cubic Pd3Si [Pm-3m] was studied in SG4, where its density of states N(E) averaged over approximately EF ± 0.2 eV equals 0.297 states/eV per atom, its Fermi-surface average of vF equals 2.370 10⁵ m/s, its Voigt–Reuss–Hill shear modulus equals 76.23 GPa, its Young's modulus (Voigt–Reuss–Hill average) equals 204.2 GPa, its elastic stiffness c11 equals 281.9 GPa and its elastic stiffness c12 equals 176.4 GPa. Within rVV10, TiSnS2Se2 [Cm] (-0.8% uniaxial strain along [010]) is found to have a density of states N(E) averaged over approximately EF ± 0.2 eV of 0.223 states/eV per atom, an E_strained − E_unstrained of 0.414 meV/atom and an applied uniaxial stress (σ > 0 for tension) of -0.753 GPa. orthorhombic Pt3NiZn [Cmcm] (NM calculation) was studied in GGA-PBEsol, where its density of states N(E) averaged over approximately EF ± 0.2 eV equals 1.145 states/eV per atom and its relative energy E_rel (FM-initialized state taken as zero) equals 21.73 meV per Ni atom. hcp Ni was studied in WC, where its density of states N(E) averaged over approximately EF ± 0.2 eV equals 1.968 states/eV per atom, its Fermi-surface average of vF equals 2.169 10⁵ m/s, its spin polarisation near the Fermi level equals -82.56 % and its largest local spin magnetic moment μ_spin equals 0.661 μB. When Ni (Fm-3m) is measured, the ordered moment is 0.62 μB (for Ni, neutron scattering). Within TASK, tetragonal MnAlSn [P4/nmm] is found to have a density of states N(E) averaged over approximately EF ± 0.2 eV of 0.433 states/eV per atom, a spin polarisation near the Fermi level of -46.62 % and a largest local spin magnetic moment μ_spin of 3.351 μB. Within r²SCAN, tetragonal PdPtAuZn [I4/mmm] is found to have a density of states N(E) averaged over approximately EF ± 0.2 eV of 0.312 states/eV per atom, a Voigt–Reuss–Hill shear modulus of 45.05 GPa, a Young's modulus (Voigt–Reuss–Hill average) of 124.8 GPa, an elastic stiffness c11 of 238.8 GPa, an elastic stiffness c12 of 126.6 GPa and an elastic stiffness c13 of 172.3 GPa. tetragonal Ca2Cu2CoO2S2 [I4/mmm] was studied in r²SCAN, where its density of states N(E) averaged over approximately EF ± 0.2 eV equals 0.174 states/eV per atom, its spin polarisation near the Fermi level equals -56.57 % and its largest local spin magnetic moment μ_spin equals 1.397 μB. Within r2SCAN+SOC, monoclinic AgInSn [C2/m] (+1% [001] uniaxial strain) is found to have a density of states N(E) averaged over approximately EF ± 0.2 eV of 0.439 states/eV per atom. Within OFR2, orthorhombic BaIrIn2 [Cmcm] is found to have a density of states N(E) averaged over approximately EF ± 0.2 eV of 0.512 states/eV per atom. orthorhombic Cr3Au5 [Cmmm] was studied in optB88-vdW (remark: not the ground state), where its density of states N(E) averaged over approximately EF ± 0.2 eV equals 0.611 states/eV per atom, its spin polarisation near the Fermi level equals 37.56 % and its largest local spin magnetic moment μ_spin equals 4.003 μB. tetragonal Ni2InBi [P4mm] was studied in HSE06, where its density of states N(E) averaged over approximately EF ± 0.2 eV equals 0.320 states/eV per atom and its Fermi-surface average of vF equals 7.019 10⁵ m/s. LaPtGaN [P4/nmm] (+1.2% uniaxial strain along [100]) was studied in r²SCAN, where its density of states N(E) averaged over approximately EF ± 0.2 eV equals 0.307 states/eV per atom, its E_strained − E_unstrained equals 0.701 meV/atom and its applied uniaxial stress (σ > 0 for tension) equals 1.103 GPa. tetragonal Pt2Pd3Cu [P4/mmm] (+1.6% [100] uniaxial strain, lateral dimensions fixed) was studied in r²SCAN, where its density of states N(E) averaged over approximately EF ± 0.2 eV equals 1.450 states/eV per atom, its E_strained − E_unstrained equals 3.455 meV/atom and its applied uniaxial stress (σ > 0 for tension) equals 4.595 GPa. Within AM05, tetragonal Zr2PtNi3Si4 [P-4m2] is found to have a density of states N(E) averaged over approximately EF ± 0.2 eV of 0.480 states/eV per atom. monoclinic Cu2In3Sn2 [C2/m] was studied in HSE06, where its density of states N(E) averaged over approximately EF ± 0.2 eV equals 0.330 states/eV per atom. Within GGA-PBEsol, PdTi [Pm-3m] (at 16 GPa) is found to have a density of states N(E) averaged over approximately EF ± 0.2 eV of 1.423 states/eV per atom, a Fermi-surface average of vF of 3.932 10⁵ m/s, an elastic stiffness c11 of 188.1 GPa, an elastic stiffness c12 of 263.3 GPa and an elastic stiffness c44 of 69.67 GPa. tetragonal MnCu4S5 [I-4] was studied in BEEF-vdW, where its density of states N(E) averaged over approximately EF ± 0.2 eV equals 0.608 states/eV per atom, its spin polarisation near the Fermi level equals 25.01 % and its largest local spin magnetic moment μ_spin equals 2.266 μB. tetragonal Au3Pt4Si [P4/mmm] (pressure: 9 GPa) was studied in WC, where its density of states N(E) averaged over approximately EF ± 0.2 eV equals 0.503 states/eV per atom. A7 P [R-3m] ((0001)-plane biaxial strain: -2%) was studied in r2SCAN+D3(BJ), where its density of states N(E) averaged over approximately EF ± 0.2 eV equals 0.175 states/eV per atom, its Fermi-surface average of vF equals 7.081 10⁵ m/s, its E_strained − E_unstrained equals 9.636 meV/atom and its mean in-plane stress σ∥ (positive = tensile) equals -4.998 GPa. Within GGA-PBEsol, orthorhombic GeSnC [Ima2] is found to have a density of states N(E) averaged over approximately EF ± 0.2 eV of 0.371 states/eV per atom. tetragonal Mn2SnGe [I4mm] ((001)-plane biaxial strain: +3%) was studied in r²SCAN, where its density of states N(E) averaged over approximately EF ± 0.2 eV equals 0.809 states/eV per atom, its Fermi-surface average of vF equals 1.358 10⁵ m/s, its E_strained − E_unstrained equals 21.59 meV/atom and its mean in-plane stress σ∥ (positive = tensile) equals 7.103 GPa. trigonal HfNbS3Te [P3m1] (+1.5% [1-100] uniaxial strain, lateral dimensions fixed) was studied in revTPSS, where its density of states N(E) averaged over approximately EF ± 0.2 eV equals 0.544 states/eV per atom. Y2C electride [R-3m] (strained +1.8% in shear between [0001] and [11-20]) was studied in r²SCAN, where its density of states N(E) averaged over approximately EF ± 0.2 eV equals 0.759 states/eV per atom, its Fermi-surface average of vF equals 2.257 10⁵ m/s, its E_strained − E_unstrained equals 0.361 meV/atom and its σ_shear equals 0.268 GPa. monoclinic Ag2Sb2SeS5 [Cm] (pressure: 6 GPa) was studied in r²SCAN, where its density of states N(E) averaged over approximately EF ± 0.2 eV equals 0.500 states/eV per atom.